Compound & Space group & Case & Functional & Remark & Calculated energy band gap [eV] & experimental value \\
\hline
Ga$_{2}$Al$_{2}$AsSb$_{3}$ & R3m & uniaxial strain ∥ [0001]: -1.5% & B3LYP & - & 1.35 & - \\
SnSi$_{5}$C$_{6}$ & P3m1 & - & HSE06@PBE & - & 1.59 & - \\
HfSi$_{4}$C$_{5}$ & R3m & - & HSE06+D3(BJ)-ATM & - & 1.90 & - \\
SiGe & Imm2 & -2.25% biaxial strain parallel to (100) & GGA-PBE & - & 0.18 & Si0.5Ge0.5 (alloy, amorphous): optical gap = 1.43 eV (film, hydrogenated a-Si,Ge:H, about 50 at.% Ge, magnetron sputtered, Tauc plot) \\
BaSrTi$_{2}$O$_{6}$ & P4/mmm & - & r²SCAN & - & 2.22 & Ba0.5Sr0.5TiO3 (alloy, Pm-3m): optical gap = 3.05 eV (film, spin-coated at 5500 rpm on Si(100), annealed 850 C, reflectance Tauc plot) \\
FeCoSi$_{4}$ & R$\bar{3}$m & - & DFT-LDA & - & 0.00 & - \\
Hg3STe2 & P3m1 & -0.75% uniaxial strain along [0001] & MS2 & - & 0.00 & - \\
GeO$_{2}$ & I4$_{1}$/amd & - & GGA-PBEsol & - & 1.98 & GeO2 (rutile, P42/mnm): band gap = 4.68 eV (10 K, optical absorption) \\
InCuO & Cmme & - & TPSS & - & 0.00 & - \\
HfNb$_{3}$Si$_{4}$ & Pm & - & WC & - & 0.00 & - \\
ZnSiN$_{2}$ & R3m & -2.4% biaxial strain parallel to (0001) & DFT-LDA & - & 0.83 & - \\
MgZnO2 & R3m & +1.5% biaxial strain in the (0001) plane, other dimensions held & GW (G₀W₀@PBEsol) & - & 3.12 & Mg0.5Zn0.5O (alloy): band gap = 4.5 eV (film) \\
NbWTe4 & - & two-dimensional crystal, uniaxial ΔL/L_0 = +1.5% along the in-plane direction orthogonal to a shortest lattice vector & GGA-PBE & - & 0.00 & - \\
Ca$_{4}$AsBiO & I4mm & - & HSE06@PBE & - & 1.95 & - \\
MoVS$_{3}$Te & Pmn2$_{1}$ & - & r2SCAN+rVV10 & - & 0.00 & - \\
InY2AlN4 & P-4m2 & - & GGA-PBE & - & 0.17 & - \\
SrZrO$_{3}$ & Imma & - & HSE03 & - & 4.91 & - \\
ZrMo$_{2}$O$_{8}$ & - & sheet, ε$_{biax}$ = +1% in plane & DFT-LDA & - & 3.09 & - \\
La2ScFeO6 & R-3 & - & GGA-PBEsol & - & 0.00 & - \\
InAlO$_{3}$ & Imma & - & HSE06@PBE & - & 3.18 & - \\
δ-GaSe & P63mc & +0.5% uniaxial strain along [11-20] & HSE06@PBE & - & 1.64 & GaSe (P63mc): band gap = 2.3 eV (film, 3 layers, 77 K, scanning tunnelling spectroscopy) \\
NaCdSb & Pnma & +2.4% biaxial strain parallel to (100) & BLYP & - & 0.00 & - \\
TaCu & R-3m & - & MS2 & - & 0.00 & - \\
YBa$_{2}$Cu$_{3}$O$_{7}$ & Pmmm & -3% biaxial strain parallel to (010) & GGA-PBEsol & - & 0.00 & - \\
trirutile-type Li$_{2}$TiF$_{6}$ & - & uniaxial strain ∥ [100]: -0.5% & B3LYP & - & 6.82 & - \\
Mo$_{2}$Se$_{3}$Te & P3m1 & - & GW (G₀W₀@PBE) & doubtful & 0.94 & Mo2Se3Te (alloy, P63/mmc): optical gap = 1.42 eV (1 layer, photoluminescence peak) \\
MgCdZn2Te4 & Cm & -1.5% biaxial strain in the (001) plane & HSE06@PBE & - & 2.00 & - \\
MoSeTe & P$\bar{6}$m2 & - & GW (G₀W₀@PBE) & - & 0.97 & - \\
B-Ta$_{2}$O$_{5}$ & - & - & GGA-PBEsol & - & 3.10 & Ta2O5 (phase not stated): band gap = 4.0 eV (n-type) \\
Cu$_{2}$FeSnSe$_{4}$ & I$\bar{4}$2m & - & HSE & - & 1.01 & Cu2FeSnSe4 (stannite, I-42m): band gap = 1.1 eV (sputtered and selenized film) \\
NbCo$_{2}$ & Fd$\bar{3}$m & - & revPBE & - & 0.00 & band gap = 0 eV (MgCu2 type, a metal, no gap) \\
VSnSe$_{2}$S$_{2}$ & P3m1 & - & rev-vdW-DF2 & - & 0.00 & - \\